{"compound": "Na4 Se4 Ti1", "space_group": "P-421c", "experimental value": "Na4 Se4 Ti1 (C2/c): volume 25.60 Å³/atom (diffraction)", "method": "r2SCAN", "atomic volume [A^3/atom]": 26.0}
{"compound": "Cr1 O6 Ru1 Sr2", "space_group": "R-3", "method": "r2SCAN+U", "atomic volume [A^3/atom]": 11.8}
{"compound": "Mo1 Na4 O8 S1", "space_group": "F222", "method": "r2SCAN", "atomic volume [A^3/atom]": 13.8}
{"compound": "PdPtSe2", "space_group": "P42/m", "method": "r2SCAN", "atomic volume [A^3/atom]": 20.0}
{"compound": "Al1 Li1 Te2", "space_group": "I-42d", "method": "r2SCANh", "atomic volume [A^3/atom]": 30.0}
{"compound": "Li2ScPb", "space_group": "Fm-3m", "method": "r2SCAN", "atomic volume [A^3/atom]": 18.5}
{"compound": "Na2PdH4", "space_group": "P4/mmm", "method": "r2SCANh", "atomic volume [A^3/atom]": 12.8}
{"compound": "As1 Fe7", "space_group": "I4/mmm", "method": "r2SCAN", "atomic volume [A^3/atom]": 12.0}
{"compound": "La1 O6 Pb2 Sb1", "space_group": "R3", "method": "HSE06", "atomic volume [A^3/atom]": 15.9}
{"compound": "As1 Co1 Sb1 Th1", "space_group": "P4/nmm", "method": "PBE", "atomic volume [A^3/atom]": 21.6}
{"compound": "BaMg5Sb4", "space_group": "Pmmn", "system": "no spin", "method": "r2SCAN+rVV10", "atomic volume [A^3/atom]": 29.8}
{"compound": "Nb2SiTe4", "space_group": "P21/c", "method": "r2SCAN+rVV10", "atomic volume [A^3/atom]": 26.1}